Ag2CCa4N (space group Amm2) / DFT (PBEsol) / V/N 20.4 Å^3/atom
Ni6CuAgAl4 (space group I4/mmm) / HSE06 hybrid DFT / V/N 12.0 Å^3/atom
B19 PdTi (space group Pmma) / EAM (force field) / V/N 16.6 Å^3/atom; vs expt.: PdTi (Pm-3m): volume 16.08 Å³/atom (diffraction)
Nb3V intermetallic (space group Fm-3m) / PET-MAD-S 1.6 (machine-learned potential) / V/N 17.1 Å^3/atom
sodium lithium sulfide (NaLiS2) (space group I-4m2) / optB88-vdW / V/N 25.8 Å^3/atom
orthorhombic gadolinium scandate / HSE06 hybrid DFT / V/N 12.5 Å^3/atom; vs expt.: volume 12.47 Å³/atom (diffraction)
Mg3AuZn2 intermetallic (space group P4/mmm) / PET-OMat-S (machine-learned potential) / V/N 18.0 Å^3/atom
Mg3Sc4 intermetallic (space group Fmmm) / r2SCAN meta-GGA / V/N 23.8 Å^3/atom